Calculated properties

- CaLa3MgAlO8 (Amm2): HSE06 formation enthalpy -3.28 eV/atom
- MnPd5Zn2 (I4/mmm), (100) surface: r2SCAN E$_{surf}$ 1.56 J/m²
- Mn2RuSi (F-43m): r2SCAN modulus of rigidity (G) 57 GPa, Young's modulus (Y) 151 GPa
- trigonal barium magnesium phosphide (BaMg$_2$P$_2$) (P$\bar{3}$m1): a photovoltaic cell's simulation (drift-diffusion, with HSE06's gap and AMSET on r2SCAN's bands) PCE under a 638 nm laser 0.00 %
- orthorhombic lithium strontium antimonide (LiSrSb) (Pnma): r2SCAN formation enthalpy -1.14 eV/atom
- alpha-PbCsBr$_3$: HSE06 computed band gap E$_g$ 2.26 eV
- TaNiPt2 (I4/mmm), (213) surface, no spin: r2SCAN workfunction 4.88 eV
- orthorhombic Al$_4$CO$_4$ (Cmc2$_1$), (010) face: r2SCAN E$_{surf}$ 1.46 J/m²
- orthorhombic potassium vanadium oxide (K$_2$VO$_3$) (Cmcm): r2SCAN+U computed minimum vertical gap between the valence and conduction bands 1.97 eV
- LuCoGa5 (P4/mmm): r2SCAN crystallographic density D$_x$ 8.45 g/cc, signed distance to the hull of all other phases (positive above) -14 meV atom⁻¹, E$_{coh}$ 3.75 eV/atom, D(E$_F$) 0.25 per eV per atom
- arsenopyrite-type RuSbTe: r2SCAN (remark: the crystal is unstable) energy cost of separating out antimony as the elemental solid 0.49 eV per Sb atom
- Sn3S4 (C2/m): HSE06 computed band gap E$_g$ 0.74 eV
- Cr3Ir7 (C2/m): PBEsol+DMFT at 600 K with a fixed double counting DMFT magnetic-ion character of the band-edge states (lesser of the two edge values, 0 if there is no gap or a broad band defines it) 0.00 %
- Mg2Rh5BeB2 (P4/mbm): PBEsol+DMFT at 600 K with a fixed double counting DMFT magnetic-ion character of the band-edge states (lesser of the two edge values, 0 if there is no gap or a broad band defines it) 0.00 %
- monoclinic potassium iron oxide (K$_3$FeO$_3$) (C2/m): r2SCAN+U m$_{net}$ per magnetic atom (spins free to rotate) 0.00 μB
- orthorhombic Li$_2$SiO$_3$ (Cmc2$_1$): r2SCAN+rVV10 cell volume per atom 9.7 Å3/atom; vs lab value: volume = 9.84 Å³/atom (diffraction)